The (111) surface of Cu2O in Pn-3m (5.0 Å film) was studied in DFT (PBE), where its average nearest-neighbor distance equals 1.859 angstrom, its vertical distance between the film's topmost and bottommost nuclei equals 4.042 angstrom and its smallest interatomic separation equals 1.836 angstrom.

InN (indium nitride) in #216 was studied in PET-OMat-S (machine-learned potential), where its volume equals 16.1 Å³/atom. When InN (P63mc) is measured, the volume is 15.39 Å³/atom (diffraction).